MACE-MPA-0 (machine-learned potential) gives Cr₃P [I4̄] ((001) biaxial strain, ε = +1%) (remark: doubtful) a volume of 11.4 Å³/atom.

DFT (PBE) predicts that cubic barium titanate has a volume of 13.1 Å³/atom. In experiments on it, the volume is 13.61 Å³/atom (diffraction).